DFT results

Q: What does PBEsol give for Fe2NiPdPt2 (Cm) (+3.6% uniaxial strain along [100], other dimensions held)?
A: The net magnetization is 1.27 μB/atom.

Experiment gives GaInMn2Ni4 (alloy, Fm-3m) a saturation moment per atom of 1.034 μB (6 K, SQUID magnetometry).
Q: What does vdW-DF-cx give for GaInMn2Ni4 (R-3m)?
A: The net magnetization is 1.01 μB/atom.

Q: What does r²SCAN give for F6FeLiPb (P-31c)?
A: The net magnetization is 0.00 μB/atom.

Task: estimate the r²SCAN result for F2NiO2Sb (C2/c).
Answer: net magnetization 0.00 μB/atom

Q: What does PBE give for Ni12P7Sc2 (P-6)?
A: The net magnetization is 0.00 μB/atom.

Q: What does PBE+U give for Rb2Cr4O7 (Cm)?
A: The net magnetization is 0.92 μB/atom.

Task: estimate the HSE06 result for C2SiV (P-4m2).
Answer: net magnetization 0.25 μB/atom

Task: estimate the PBEsol result for nickel(II) orthosilicate (Fd-3m) (spins ferromagnetic).
Answer: net magnetization 0.57 μB/atom

Task: estimate the LDA result for Cr2F6KTl (Fm-3m) (+1% biaxial strain in the (001) plane).
Answer: net magnetization 0.80 μB/atom

Task: estimate the PBE result for MnRu (Cmmm) (remark: not the ground state; doubtful).
Answer: net magnetization 1.55 μB/atom

Task: estimate the HSE06 result for CuHI2V (P2/m) (on the lattice of VCuI2F).
Answer: net magnetization 0.00 μB/atom

Q: What does PBEsol give for VNbS4 (P21/c)?
A: The net magnetization is 0.17 μB/atom.

Q: What does PBEsol give for CrHI (P63/mmc) (on the lattice of VHI)?
A: The net magnetization is 1.33 μB/atom.

Q: What does r²SCAN give for Co3In2Pd3Sb2 (Pmm2)?
A: The net magnetization is 0.32 μB/atom.

Task: estimate the PBE result for MgFe2P (Pnma).
Answer: net magnetization 0.85 μB/atom

Q: What does PBEsol give for VNbO4 (Cmmm) (+0.5% biaxial strain in the (001) plane)?
A: The net magnetization is 0.30 μB/atom.

Q: What does PBE give for BaCaCr2O6 (P4/mmm) (spins alternating (001) planes)?
A: The net magnetization is 0.00 μB/atom.

Task: estimate the PBEsol result for AuCrS2 (R-3m).
Answer: net magnetization 0.00 μB/atom

Task: estimate the PBE+U result for CoNa3O4Tl3 (P63mc).
Answer: net magnetization 0.27 μB/atom

Q: What does r²SCAN give for InMo4O17V2 (P-3m1)?
A: The net magnetization is 0.04 μB/atom.

Task: estimate the PBE result for MnO3Zr (R-3) (on the lattice of MnTiO3).
Answer: net magnetization 0.00 μB/atom

Q: What does PBE give for EuSSeTl (R3m)?
A: The net magnetization is 1.53 μB/atom.

Q: What does LDA give for FeInLi2O4 (I-4m2) (+2.4% shear strain between [100] and [001])?
A: The net magnetization is 0.33 μB/atom.

Task: estimate the PBEsol result for Co5CuPt2 (P3m1) (+1% biaxial strain in the (0001) plane).
Answer: net magnetization 1.11 μB/atom

Q: What does LDA give for Mn2FeTe3 (R32)?
A: The net magnetization is 1.57 μB/atom.

Q: What does PBE give for O4TaV (Cmmm) (-0.8% biaxial strain in the (001) plane)?
A: The net magnetization is 0.33 μB/atom.

Q: What does PBEsol give for CrLiOS (P3m1) (remark: not the ground state)?
A: The net magnetization is 0.75 μB/atom.

Task: estimate the PBE+U result for Mn2TeSe2O8 (C2/c).
Answer: net magnetization 0.00 μB/atom

Task: estimate the r²SCAN result for Co2GeV (Fm-3m) (at 8 GPa).
Answer: net magnetization 0.75 μB/atom

Q: What does LDA (VWN) give for NbCrCSi (P4/mmm)?
A: The net magnetization is 0.36 μB/atom.

Q: What does PBEsol give for rhenium(VI) chloride (R-3) (at 6 GPa)?
A: The net magnetization is 0.12 μB/atom.

Q: What does PBE give for IrMo3O8 (R-3) (-2.4% biaxial strain in the (0001) plane, other dimensions held)?
A: The net magnetization is 0.36 μB/atom.